{"formula": "RuRh2Pt", "sg": "I4/mmm", "xc": "AM05", "electronic density of states near the Fermi level (within about 0.2 eV) [states/eV per atom]": 1.093, "mean carrier speed at the Fermi energy [10⁵ m/s]": 4.748}
{"formula": "CoPt5", "sg": "P4/mmm", "xc": "HSE06 hybrid DFT", "electronic density of states near the Fermi level (within about 0.2 eV) [states/eV per atom]": 0.537, "spin polarization near the Fermi level [%]": -39.66, "largest local spin magnetic moment μ_spin [μ_B]": 2.435}
{"formula": "ZnSe", "sg": "Fm-3m", "case": "+2% biaxial strain in the (001) plane", "xc": "mBEEF", "electronic density of states near the Fermi level (within about 0.2 eV) [states/eV per atom]": 0.285, "mean carrier speed at the Fermi energy [10⁵ m/s]": 3.859, "energy difference ΔE with respect to the unstrained lattice [meV atom⁻¹]": 5.148, "mean in-plane stress (negative in compression) [GPa]": 2.221}
{"formula": "Mn2InGe", "sg": "P4/mmm", "xc": "AM05", "electronic density of states near the Fermi level (within about 0.2 eV) [states/eV per atom]": 0.592, "mean carrier speed at the Fermi energy [10⁵ m/s]": 3.083, "spin polarization near the Fermi level [%]": -15.77, "largest local spin magnetic moment μ_spin [μ_B]": 1.887}
{"formula": "VNi2Si2", "sg": "I4/mmm", "case": "on the lattice of TaNi2Si2", "xc": "WC", "electronic density of states near the Fermi level (within about 0.2 eV) [states/eV per atom]": 0.656, "spin polarization near the Fermi level [%]": -20.98, "largest local spin magnetic moment μ_spin [μ_B]": 0.766}
{"formula": "NaO3", "sg": "P2_1", "case": "[001] axis strained uniaxially by -1%", "xc": "vdW-DF-C09", "electronic density of states near the Fermi level (within about 0.2 eV) [states/eV per atom]": 1.133, "energy difference ΔE with respect to the unstrained lattice [meV atom⁻¹]": 0.041, "longitudinal stress in uniaxial tension (+) or compression (−) [GPa]": -0.064}
{"formula": "Ta4Cr3", "sg": "P6/mmm", "case": "[0001] axis strained uniaxially by +2.4%", "xc": "GGA-PBEsol", "electronic density of states near the Fermi level (within about 0.2 eV) [states/eV per atom]": 0.786, "energy difference ΔE with respect to the unstrained lattice [meV atom⁻¹]": 8.606, "longitudinal stress in uniaxial tension (+) or compression (−) [GPa]": 7.616}
{"formula": "PtNi", "sg": "R-3m", "case": "+0.5% biaxial strain in the (11-20) plane", "xc": "GGA-PBEsol", "electronic density of states near the Fermi level (within about 0.2 eV) [states/eV per atom]": 1.485, "mean carrier speed at the Fermi energy [10⁵ m/s]": 3.324, "spin polarization near the Fermi level [%]": -64.44, "largest local spin magnetic moment μ_spin [μ_B]": 0.770, "energy difference ΔE with respect to the unstrained lattice [meV atom⁻¹]": 0.908, "mean in-plane stress (negative in compression) [GPa]": 2.166, "experiment": "unstrained Ni0.5Pt0.5 (alloy, Fm-3m): ordered moment = 0.28 μB (for Ni, magnetic diffuse neutron scattering)"}
{"formula": "CsRb3K2As2", "sg": "P3m1", "case": "+2% uniaxial strain along [0001], other dimensions held", "xc": "GGA-PBEsol", "electronic density of states near the Fermi level (within about 0.2 eV) [states/eV per atom]": 0.549, "energy difference ΔE with respect to the unstrained lattice [meV atom⁻¹]": 1.149, "longitudinal stress in uniaxial tension (+) or compression (−) [GPa]": 0.435}
{"formula": "CaLaS2", "sg": "R-3m", "xc": "rev-vdW-DF2", "electronic density of states near the Fermi level (within about 0.2 eV) [states/eV per atom]": 0.353, "mean carrier speed at the Fermi energy [10⁵ m/s]": 6.238}
{"formula": "Zr4InB2S", "sg": "P-6m2", "xc": "mBEEF", "electronic density of states near the Fermi level (within about 0.2 eV) [states/eV per atom]": 0.437}
{"formula": "Ba2Cu3S5", "sg": "Cmmm", "case": "ε_biax = +2% in the (001) plane", "xc": "r2SCAN meta-GGA", "electronic density of states near the Fermi level (within about 0.2 eV) [states/eV per atom]": 0.342, "energy difference ΔE with respect to the unstrained lattice [meV atom⁻¹]": 9.293, "mean in-plane stress (negative in compression) [GPa]": 2.978}
{"formula": "Mg2In3", "sg": "R-3m", "xc": "DFT-LDA", "remark": "doubtful", "electronic density of states near the Fermi level (within about 0.2 eV) [states/eV per atom]": 0.352}
{"formula": "3R-NbSe2", "sg": "R3m", "case": "under biaxial strain of +1% in the (0001) plane, other dimensions fixed", "xc": "LAK", "electronic density of states near the Fermi level (within about 0.2 eV) [states/eV per atom]": 0.946, "mean carrier speed at the Fermi energy [10⁵ m/s]": 2.218}
{"formula": "ScRhNiLi", "sg": "F-43m", "xc": "HSE06 hybrid DFT", "electronic density of states near the Fermi level (within about 0.2 eV) [states/eV per atom]": 0.256, "mean carrier speed at the Fermi energy [10⁵ m/s]": 8.555, "G_H [GPa]": 43.00, "Young's modulus (Voigt–Reuss–Hill average) [GPa]": 114.3, "C11 [GPa]": 154.9, "C12 [GPa]": 89.80}
{"formula": "ordered Ga0.25In0.75As", "sg": "P-3m1", "xc": "r²SCAN+D3(BJ)", "remark": "doubtful", "electronic density of states near the Fermi level (within about 0.2 eV) [states/eV per atom]": 0.346}
{"formula": "V2Zn5Fe", "sg": "C222", "xc": "HSE12s", "remark": "doubtful: the cell isn't fully relaxed", "electronic density of states near the Fermi level (within about 0.2 eV) [states/eV per atom]": 0.338, "spin polarization near the Fermi level [%]": -1.71, "largest local spin magnetic moment μ_spin [μ_B]": 3.137}
{"formula": "Ba2RuRhSn2", "sg": "P-4m2", "case": "cell parameters taken from Ba2RuRhGe2", "xc": "HSE06 hybrid DFT", "remark": "doubtful: it relaxed to a cell whose proportions differ from the given one's by over 8%", "electronic density of states near the Fermi level (within about 0.2 eV) [states/eV per atom]": 0.747}
{"formula": "Sc4As3Se", "sg": "Pm-3m", "xc": "GGA-PBEsol", "electronic density of states near the Fermi level (within about 0.2 eV) [states/eV per atom]": 0.229, "G_H [GPa]": 59.77, "Young's modulus (Voigt–Reuss–Hill average) [GPa]": 147.9, "C11 [GPa]": 216.3, "C12 [GPa]": 32.93, "C44 [GPa]": 44.59}
{"formula": "Li2BaMg2Ga2", "sg": "R-3m", "case": "on the lattice of Li2BaMg2Si2", "xc": "DFT-LDA", "electronic density of states near the Fermi level (within about 0.2 eV) [states/eV per atom]": 0.693}
{"formula": "VSn", "sg": "R-3m", "case": "cell parameters taken from SiSn", "xc": "r2SCAN meta-GGA", "electronic density of states near the Fermi level (within about 0.2 eV) [states/eV per atom]": 0.969, "spin polarization near the Fermi level [%]": 16.78, "largest local spin magnetic moment μ_spin [μ_B]": 2.974}
{"formula": "Ta2SiGe", "sg": "P2/m", "xc": "WC", "electronic density of states near the Fermi level (within about 0.2 eV) [states/eV per atom]": 0.418, "mean carrier speed at the Fermi energy [10⁵ m/s]": 7.516}
{"formula": "MgScZnPt", "sg": "P4mm", "xc": "r2SCAN meta-GGA", "electronic density of states near the Fermi level (within about 0.2 eV) [states/eV per atom]": 0.484, "direction-averaged Drude plasma frequency [eV]": 5.812, "bare in-plane plasma frequency ω_p,ab [eV]": 5.799, "unscreened plasma frequency along c [eV]": 5.838, "⟨ρλ⟩ (orientational average) [10⁻¹⁶ Ω m²]": 10.47, "basal-plane ρλ [10⁻¹⁶ Ω m²]": 11.08}
{"formula": "MoVCu2Ge4", "sg": "P4mm", "xc": "HSE06 hybrid DFT", "electronic density of states near the Fermi level (within about 0.2 eV) [states/eV per atom]": 0.267}
{"formula": "CaAlF6", "sg": "Fm-3m", "xc": "HSE06 hybrid DFT", "electronic density of states near the Fermi level (within about 0.2 eV) [states/eV per atom]": 1.219}
{"formula": "Mg2Cu3Sb", "sg": "P-3m1", "xc": "r2SCAN meta-GGA", "electronic density of states near the Fermi level (within about 0.2 eV) [states/eV per atom]": 0.262, "direction-averaged Drude plasma frequency [eV]": 6.077, "bare in-plane plasma frequency ω_p,ab [eV]": 5.532, "unscreened plasma frequency along c [eV]": 7.041, "⟨ρλ⟩ (orientational average) [10⁻¹⁶ Ω m²]": 13.21, "basal-plane ρλ [10⁻¹⁶ Ω m²]": 15.63}
{"formula": "Ba2NiAgN", "sg": "P4/mmm", "xc": "HSE06 hybrid DFT", "electronic density of states near the Fermi level (within about 0.2 eV) [states/eV per atom]": 0.387, "G_H [GPa]": 26.96, "Young's modulus (Voigt–Reuss–Hill average) [GPa]": 69.39, "C11 [GPa]": 91.88, "C12 [GPa]": 22.47, "C13 [GPa]": 28.88}
{"formula": "Fe2BC", "sg": "Amm2", "xc": "WC", "electronic density of states near the Fermi level (within about 0.2 eV) [states/eV per atom]": 0.837, "mean carrier speed at the Fermi energy [10⁵ m/s]": 2.323, "spin polarization near the Fermi level [%]": -43.48, "largest local spin magnetic moment μ_spin [μ_B]": 1.248}
{"formula": "D03 Fe3Ge", "case": "ε_biax = +3% in the (110) plane", "xc": "r2SCAN meta-GGA", "electronic density of states near the Fermi level (within about 0.2 eV) [states/eV per atom]": 0.671, "mean carrier speed at the Fermi energy [10⁵ m/s]": 3.939, "spin polarization near the Fermi level [%]": -46.31, "largest local spin magnetic moment μ_spin [μ_B]": 2.761, "energy difference ΔE with respect to the unstrained lattice [meV atom⁻¹]": 9.123, "mean in-plane stress (negative in compression) [GPa]": 3.567, "experiment": "unstrained Fe3Ge (Pm-3m): ordered moment = 2.2 μB (for Fe, by magnetisation measurements)"}
{"formula": "Y2SbTe", "sg": "R-3m", "xc": "HSE06 hybrid DFT", "electronic density of states near the Fermi level (within about 0.2 eV) [states/eV per atom]": 0.345, "mean carrier speed at the Fermi energy [10⁵ m/s]": 7.547}
{"formula": "LaCuO3", "sg": "R-3c", "case": "uniaxial ε_[0001] = +2.4%, ε_⊥ = 0", "xc": "r²SCAN+SOC", "electronic density of states near the Fermi level (within about 0.2 eV) [states/eV per atom]": 0.265, "energy difference ΔE with respect to the unstrained lattice [meV atom⁻¹]": 5.848, "longitudinal stress in uniaxial tension (+) or compression (−) [GPa]": 6.617}
{"formula": "Sr6AlFeO2", "sg": "Fm-3m", "case": "[111] axis strained uniaxially by -0.5%", "xc": "GGA-PBEsol", "electronic density of states near the Fermi level (within about 0.2 eV) [states/eV per atom]": 1.115, "spin polarization near the Fermi level [%]": -61.10, "largest local spin magnetic moment μ_spin [μ_B]": 2.757, "energy difference ΔE with respect to the unstrained lattice [meV atom⁻¹]": 0.135, "longitudinal stress in uniaxial tension (+) or compression (−) [GPa]": -0.376}